Simulation summary

Compound, Symmetry, System, measured, Functional, Remark, Result
CuCdSb, No. 216, -, -, GGA-PBEsol, -, density of states within about 0.2 eV of the Fermi level 0.332 states/eV per atom; mean Fermi velocity 8.538 10⁵ m/s
beta-FeP₄, No. 15, (001)-plane biaxial strain: -1.5%, unstrained FeP4 (C2/c): volume 14.55 Å³/atom (diffraction), GGA-PBEsol, -, volume 13.8 Å³ per atom
NbZrHf₂O₈, No. 121, -, -, GGA-PBEsol, doubtful, density of states within about 0.4 eV of the Fermi level 0.331 states/eV per atom
BiFeO3, P4mm, on the lattice of BiRuO3, -, LAK, -, computed band gap 0.00 eV
CuPt-ordered Ga₂PAs, -, +2.4% [0001] uniaxial strain, -, PET-OMat-S (machine-learned potential), -, "energy relative to the unstrained cell 5.276 meV/atom; uniaxial stress, positive in tension 3.116 GPa"
NbTaO₅, No. 11, -, -, GGA-PBE, doubtful, hole mass (harmonic mean over directions) 2.405 m_e
MnP-type PdSi, No. 62, (001)-plane biaxial strain: +0.75%, -, GGA-PBE, -, "density of states within about 0.2 eV of the Fermi level 0.288 states/eV per atom; energy relative to the unstrained cell 1.031 meV/atom; mean in-plane stress, positive in tension 1.419 GPa"
AlGaS₃, No. 9, (001)-plane biaxial strain: +1.5%, -, GLLB-SC, -, mean electron mass 0.41 electron masses
AlGa₂N₃, No. 71, -3% [100] uniaxial strain, -, GGA-PBEsol, -, static permittivity 40.5
zinc-blende ZnSe, F-43m, +1.2% biaxial strain in the (001) plane, unstrained ZnSe (F-43m): band gap 2.7 eV (bulk), PBEsol0, -, computed smallest direct gap 2.594 eV
BiSrBa, No. 44, (100)-plane biaxial strain: -1.2%, -, PET-OMat-S (machine-learned potential), -, volume 42.9 Å³ per atom
Mg₅Li₃, No. 156, -, -, GGA-PBE, -, computed band gap 0.00 eV
CdMnPb₂O₄, No. 123, -, -, PET-OMat-S (machine-learned potential), doubtful: it relaxed to a cell whose proportions differ from the given one's by over 8%, highest zone-centre vibration of the computed cell 589.8 cm⁻¹
VLiNBr, No. 187, -, -, PBE+D3(BJ), -, energy of formation -0.67 eV per atom
Al₂Cu₂Pt, No. 160, -, -, r²SCAN, -, density of states within about 0.2 eV of the Fermi level 0.374 states/eV per atom
FeCoCu, P3m1, -, -, WC, -, density of states within about 0.2 eV of the Fermi level 1.060 states/eV per atom; mean Fermi velocity 2.711 10⁵ m/s; spin polarisation near the Fermi level -29.89 %; largest spin moment on one atom 1.986 μB
ScZnAlO4, R3m, -, -, r²SCAN, -, volume 10.8 Å³ per atom
VFeO₄, No. 22, -, "VFeO4 (P-1): formation enthalpy -277.72 kcal/mol, or -2.0072 eV/atom (298 K)", GGA-PBEsol, doubtful: it includes the strain energy of another functional's geometry, energy of formation -1.93 eV per atom
β-Y2Si2O7, C2/m, -0.8% biaxial strain in the (100) plane, -, MACE-MPA-0+D3(BJ) (machine-learned potential), -, "energy relative to the unstrained cell 0.942 meV/atom; mean in-plane stress, positive in tension -1.434 GPa"
Sn2HfSiO8, P2, on the lattice of Sn2GeSiO8, -, r²SCAN, -, mean electron mass 0.38 electron masses
L10 FeNi, No. 123, -, volume 11.49 Å³/atom (diffraction), AM05, -, volume 10.7 Å³ per atom
Bi₂Pt, No. 164, initialized in the P-3m1 phase, -, r²SCAN, -, density of states within about 0.2 eV of the Fermi level 0.588 states/eV per atom
MnNb₄As, No. 124, -, -, GGA-PBE, -, volume 16.9 Å³ per atom
HfGeO4, I41/a, +4.5% shear strain between [100] and [001], -, r²SCAN, -, energy relative to the unstrained cell 5.503 meV/atom; shear stress 3.783 GPa